Simulation summary

Crystal  Symmetry  System  Method  Remark  Result  experiment
LaNi2Ag3  P6/mmm  Al substituting for Ni, 1 in 12  r2SCAN  -  lattice constant a 5.435 Å; lattice constant c 4.293 Å; change in volume per atom 1.245 %  -
Mo2V2STe7  P3m1, #156  In dopant on a vanadium site (6-fold site), 1 of 6 replaced  SevenNet-l3i5 (machine-learned potential)  doubtful: it includes the strain energy of another functional's geometry  substitution energy 1.6 eV  -
LiLaGe2  Pnma, #62  -  r2SCAN  -  density of states within about 0.4 eV of the Fermi level 0.254 states/eV per atom  -
Mo3VS6Se2  Pm, #6  neutral Se vacancy defect (next to 1 Mo and 2 V), supercell size: 24 atoms, reference: pure elements  PET-OMAD-S (machine-learned potential)  doubtful: it includes the strain energy of another functional's geometry  defect formation energy 2.3 eV  -
Ba4As  Pm-3m  Ge substituting for As, 25% Ge  r2SCAN+rVV10  doubtful  density of states within about 0.4 eV of the Fermi level 1.001 states/eV per atom  -
(110) WPt3Cu2 surface  P4/mmm, #123  film thickness 3.9 Å  PBEsol  -  surface energy 2.4 J/m2  -
(001) orthorhombic BaCu2Se2 surface  -  film thickness 5.3 Å  HSE12s  -  computed smallest direct gap 1.484 eV  bulk BaCu2Se2 (Pnma): band gap = 1.63 eV (diffuse reflectance)
Ga6AlN7  Cm  neutral N vacancy (site 2 of 7), 28-atom cell, from the pure elements  PET-OMat-S (machine-learned potential)  -  defect formation energy 2.7 eV  -